First-principles data

According to HSEsol, the tetragonal In3Ti2 (100) surface (P4/m, tetragonal) (10.1 Å thick layer) (remark: doubtful: it includes the strain energy of another functional's geometry) has a surface energy γ of 1.48 J/m^2.
According to rev-vdW-DF2, Bi substituting for Zr in ZrS (I41md) (1 in 18) (remark: doubtful: it includes the strain energy of another functional's geometry) has a substitutional energy of 4.84 eV.
At the HISS level, the rhombohedral Ga3Pt3Sc (0001) surface (R-3, rhombohedral) (11.7 Å thick layer) shows a calculated VBM–CBM gap of 0.00 eV.
At the r²SCAN+rVV10 level, monoclinic iridium(III) iodide (IrI3) (C2/m, monoclinic) shows a cell length a of 6.824 Å, a b of 11.82 Å, a lattice parameter c of 6.834 Å, a theoretical density of 7.259 g/cc, a mean nearest-neighbour (NN) spacing of 2.670 Å and an interaxial angle β in the conventional cell of 108.0 °. When it is measured, a = 6.802, b = 11.791 Å (single crystal, 298 K, single-crystal X-ray diffraction, on the paper's own axes) and the density is 7.4 g/cm³ (monoclinic).
At the SevenNet-l3i5 (machine-learned potential) level, orthorhombic Al2Ga2RhRu3Ta4 (Imm2, orthorhombic) shows a heat of formation of -0.45 eV/atom.
At the BLYP level, a neutral N vacancy defect (next to 1 In, 3 Sc and 2 Y) in monoclinic InN6Sc3Y2 (P2/m, monoclinic) (24-atom simulation cell) shows a calculated largest energy gap near the Fermi level of 0.386 eV and a calculated energy gap between occupied and unoccupied states of 0.000 eV.
At the HSE06 level, a neutral Cu-on-Ni antisite in YNiCuSi2 (I-4m2) (25-atom cell, from the pure elements) (remark: doubtful: it includes the strain energy of another functional's geometry) shows an E_form of 0.55 eV.
According to HSE06, a neutral Ca vacancy in CaB12Sn (Fm-3m) (56-atom cell, from the pure elements) (remark: doubtful: it includes the strain energy of another functional's geometry) has an E_form of 5.76 eV.
At the HSE06 level, ZnGeP2 (C2) shows a calculated VBM–CBM gap of 0.92 eV. In experiments on ZnGeP2 (I-42d), the band gap is 2.0 eV (single crystal, absorption edge and electroreflectance).
At the r²SCAN+D3(BJ) level, the tetragonal Hf5Te4 (101) surface (I4/m, tetragonal) (14.1 Å thick layer) shows a surface energy γ of 1.46 J/m^2.
According to PBEsol, the trigonal C4HfSiTi2 (11-20) surface (P3m1, trigonal) (6.7 Å thick layer) has a calculated smallest direct gap of 0.808 eV.
At the PBEsol level, tetragonal Ir5Ta4Zn (P4/mmm, tetragonal) shows an atomic volume of 15.2 Å3/atom.
At the HSE06 level, the tetragonal Al3FeSc4 (110) surface (P4/mmm, tetragonal) (11.3 Å thick layer) (remark: doubtful: it includes the strain energy of another functional's geometry) shows a surface energy γ of 1.74 J/m^2.
According to r²SCAN+SOC, the (11-20) surface of BaAuSn (P63/mmc) (4.7 Å film) has a DOS within ~0.2 eV of E_F of 1.089 states/eV per atom.
According to TM, the (100) surface of CsMgBi (P4/nmm) (12.5 Å film) has an electron affinity χ of 2.65 eV.
According to v2-sregTM, orthorhombic PtY2 (Pnma, orthorhombic) has a DOS within ~0.4 eV of E_F of 0.943 states/eV per atom.